DFT results

WMoS4 [C2/m], at 1.5 GPa by r2SCAN+rVV10 => calculated smallest direct gap 1.659 eV; vs experimental value: Mo0.5W0.5S2 (alloy, P63/mmc) at ambient pressure: smallest direct gap 1.86 eV (300 K, A exciton transition energy, exciton binding not added)
tetragonal Ba2ZrSnO6 (barium zirconium tin oxide) [P4/mmm], on the lattice of Ba2TiSnO6 by DFT (PBEsol) => calculated smallest direct gap 3.347 eV; vs experimental value: unstrained BaZr0.5Sn0.5O3 (alloy, Pm-3m): band gap 4.2 eV (UV-vis diffuse reflectance at room temperature)
tetragonal AlVSe4 (aluminum vanadium selenide) [I-4], +2.4% biaxial strain in the (001) plane, other dimensions held by DFT (PBE) => calculated smallest direct gap 0.761 eV
MoSeTe [P-3m1], -2.4% biaxial strain in the (0001) plane by GW (G0W0@LDA) (remark: doubtful) => calculated smallest direct gap 1.560 eV
orthorhombic CsO (cesium oxide) [Immm] by HSE06@PBE => calculated smallest direct gap 3.292 eV
SiF4, isolated sheet by PBE0 => calculated smallest direct gap 10.06 eV
alpha-cristobalite SiO2, +3.6% biaxial strain in the (001) plane by HSEsol => calculated smallest direct gap 7.200 eV; vs experimental value: unstrained SiO2 (P42/mnm): optical gap 8.75 eV (single crystal, 290 K, optical absorption threshold)
rhombohedral ScInGaAlO6 [R3], +3% biaxial strain in the (0001) plane by BLYP => calculated smallest direct gap 2.718 eV